DFT results

the Co-Cu compound CoCu in R3̄m, no. 166 was studied in WC, where its density of states within about 0.2 eV of the Fermi level equals 0.963 states/eV per atom, its mean Fermi velocity equals 3.491 10⁵ m/s, its spin polarisation near the Fermi level equals -64.73 %, its shear modulus (Hill average) equals 81.93 GPa, its Young's modulus (Hill average) equals 216.7 GPa and its largest spin moment on one atom equals 1.589 μB.

Within GGA-PBEsol, diamond cubic tin is found to have a density of states within about 0.2 eV of the Fermi level of 0.068 states/eV per atom, a shear modulus (Hill average) of 22.16 GPa, a Young's modulus (Hill average) of 56.53 GPa, an elastic constant C11 of 62.45 GPa, an elastic constant C12 of 31.70 GPa and an elastic constant C44 of 28.31 GPa. As measured, Sn (Fd-3m) has a C11 of 69.1 GPa (α (diamond cubic)), a C12 of 29 GPa (diamond) and a C44 of 36.2 GPa (gray tin). As measured, Sn (I41/amd) has a shear modulus of 18.4 GPa (cast) and a Young's modulus of 49.9 GPa (cast).

Nb₃V₃SnGe (niobium vanadium tin germanide) in Pmm2, no. 25 (-2.4% [010] uniaxial strain) was studied in PW91, where its density of states within about 0.2 eV of the Fermi level equals 1.331 states/eV per atom.

Within DFT-LDA, YbSnWO₆ (ytterbium tin tungsten oxide) in P4mm, no. 99 (6 GPa) is found to have a density of states within about 0.2 eV of the Fermi level of 0.686 states/eV per atom.

Within GGA-PBE, PdAu3 in C2/m (+1.6% biaxial strain in the (100) plane) is found to have a density of states within about 0.2 eV of the Fermi level of 0.344 states/eV per atom and a mean in-plane stress, positive in tension of 2.362 GPa.

the Cu-Zn compound Cu₃Zn₂ in R3̄m, no. 166 (+3% (0001) biaxial strain) was studied in GGA-PBE (remark: doubtful), where its density of states within about 0.2 eV of the Fermi level equals 0.357 states/eV per atom.

KSc₃VP₄ (potassium scandium vanadium phosphide) in P4̄3m, no. 215 (-1.2% (001) biaxial strain) was studied in GGA-PBEsol, where its density of states within about 0.2 eV of the Fermi level equals 1.076 states/eV per atom, its energy relative to the unstrained cell equals 1.275 meV/atom and its mean in-plane stress, positive in tension equals -0.735 GPa.

Within r2SCAN+rVV10, HfNbC₂ (hafnium niobium carbide) in P4/mmm, no. 123 is found to have a density of states within about 0.2 eV of the Fermi level of 0.280 states/eV per atom and a mean Fermi velocity of 7.589 10⁵ m/s.

Within GGA-PBE, B2 AlRu (uniaxial strain ∥ [111]: -3%, transverse dimensions constant) is found to have a density of states within about 0.2 eV of the Fermi level of 0.741 states/eV per atom and a mean Fermi velocity of 5.847 10⁵ m/s.

Within RPBE, IrPtGeSi in P21/m (-4.5% uniaxial strain along [010]) is found to have a density of states within about 0.2 eV of the Fermi level of 0.214 states/eV per atom.

Within GGA-PBEsol, ordered Sn₀.₅Si₁.₅GeC in Amm2, no. 38 is found to have a density of states within about 0.2 eV of the Fermi level of 0.220 states/eV per atom.

CeIr₃B₂ (cerium iridium boride) in P6/mmm, no. 191 (same cell size and shape as LuIr₃B₂) was studied in GGA-PBEsol (remark: doubtful), where its density of states within about 0.2 eV of the Fermi level equals 0.715 states/eV per atom.

GePb₃Sn₂ in Cm, no. 8 was studied in LAK, where its density of states within about 0.2 eV of the Fermi level equals 0.200 states/eV per atom.

A15 Nb₃Pt in Pm3̄n, no. 223 was studied in SCAN, where its density of states within about 0.2 eV of the Fermi level equals 1.171 states/eV per atom.

the Hf-Mo-Cr compound HfMo₂Cr in P2/m, no. 10 was studied in GGA-PBEsol, where its density of states within about 0.2 eV of the Fermi level equals 0.847 states/eV per atom and its mean Fermi velocity equals 4.428 10⁵ m/s.

MoNiSi (molybdenum nickel silicide) in F4̄3m, no. 216 (same cell size and shape as MoIrSi) was studied in GGA-PBEsol, where its density of states within about 0.2 eV of the Fermi level equals 0.838 states/eV per atom, its mean Fermi velocity equals 1.622 10⁵ m/s, its spin polarisation near the Fermi level equals 41.95 % and its largest spin moment on one atom equals 1.220 μB.

AuGaSeTe in P3m1 was studied in GGA-PBE, where its density of states within about 0.2 eV of the Fermi level equals 0.204 states/eV per atom and its mean Fermi velocity equals 2.915 10⁵ m/s.

Within r2SCAN+D3(BJ), Yb in P63/mmc (remark: doubtful) is found to have a density of states within about 0.2 eV of the Fermi level of 0.821 states/eV per atom.

Within PBE+D3(BJ), AsClCuIn in R3m, no. 160 (same cell size and shape as CuGaAsCl) (remark: doubtful) is found to have a density of states within about 0.2 eV of the Fermi level of 0.424 states/eV per atom.

titanium mononitride in P6₃/mmc, no. 194 was studied in SCAN, where its density of states within about 0.2 eV of the Fermi level equals 0.356 states/eV per atom.

copper was studied in PBE+D3(BJ), where its density of states within about 0.2 eV of the Fermi level equals 0.299 states/eV per atom, its mean Fermi velocity equals 10.94 10⁵ m/s, its shear modulus (Hill average) equals 62.57 GPa, its Young's modulus (Hill average) equals 166.9 GPa, its Poisson's ratio (Hill average) equals 0.334 and its longitudinal speed of sound in a polycrystal equals 5.216 km/s. In experiments on Cu (Fm-3m), the shear modulus is 46 GPa (fcc), the Young's modulus is 125 GPa (annealed), the Poisson's ratio is 0.343 (annealed) and the longitudinal speed of sound is 4760 m/s (fcc).

Within optB88-vdW, the Ni-Cu-Sn compound Ni₃Cu₃Sn₂ in R3̄m, no. 166 is found to have a density of states within about 0.2 eV of the Fermi level of 0.451 states/eV per atom.

Within GGA-PBEsol, the Ni-Ga-Bi compound Ni₆GaBi in Pmm2, no. 25 is found to have a density of states within about 0.2 eV of the Fermi level of 0.821 states/eV per atom.

Within DFT-LDA, B2 MnNi in Pm3̄m, no. 221 (-1.5% [111] uniaxial strain) is found to have a density of states within about 0.2 eV of the Fermi level of 0.730 states/eV per atom, a mean Fermi velocity of 3.673 10⁵ m/s, a spin polarisation near the Fermi level of -64.37 %, a largest spin moment on one atom of 3.560 μB and a uniaxial stress, positive in tension of -4.719 GPa.

MnAu2 in I4/mmm (-3% biaxial strain in the (001) plane) was studied in AM05, where its density of states within about 0.2 eV of the Fermi level equals 0.306 states/eV per atom, its mean Fermi velocity equals 8.324 10⁵ m/s, its spin polarisation near the Fermi level equals -1.03 %, its largest spin moment on one atom equals 3.736 μB, its energy relative to the unstrained cell equals 13.96 meV/atom and its mean in-plane stress, positive in tension equals -4.360 GPa. Experimentally, unstrained MnAu2 (I4/mmm) has an ordered moment of 3.6 μB (powder, for Mn, 0 K, neutron diffraction).

CLi₆Te in P6̄m2, no. 187 was studied in DFT-LDA, where its density of states within about 0.2 eV of the Fermi level equals 0.109 states/eV per atom.

Within GGA-PBEsol, C₃Si₅ in Cm, no. 8 (-2.4% (001) biaxial strain) is found to have a density of states within about 0.2 eV of the Fermi level of 0.124 states/eV per atom, an energy relative to the unstrained cell of 12.84 meV/atom and a mean in-plane stress, positive in tension of -6.468 GPa.

Within RPBE, an atomically thin sheet of ZrSnSe₄ (zirconium tin selenide) (uniaxial ΔL/L0 = +2.4% along the in-plane direction orthogonal to a shortest lattice vector) is found to have a density of states within about 0.2 eV of the Fermi level of 0.226 states/eV per atom, an energy relative to the unstrained cell of 3.161 meV/atom and a uniaxial stress, positive in tension of 1.050 N/m.

Within LDA (VWN), the Nb-Pt-Al compound NbPtAl₂ in I4̄m2, no. 119 is found to have a density of states within about 0.2 eV of the Fermi level of 0.773 states/eV per atom and a mean Fermi velocity of 3.283 10⁵ m/s.

Within optB88-vdW, Ti4B3C in Pm is found to have a density of states within about 0.2 eV of the Fermi level of 0.465 states/eV per atom.

YFeS₃ (yttrium iron sulfide) in Pm3̄m, no. 221 was studied in GGA-PBEsol, where its density of states within about 0.2 eV of the Fermi level equals 0.860 states/eV per atom, its spin polarisation near the Fermi level equals -69.61 % and its largest spin moment on one atom equals 2.176 μB.

An atomically thin sheet of MoVS₄ (molybdenum vanadium sulfide) (ΔL/L0 = +1.6% along the in-plane direction orthogonal to a shortest lattice vector, other dimensions clamped) was studied in PW91, where its density of states within about 0.2 eV of the Fermi level equals 0.515 states/eV per atom.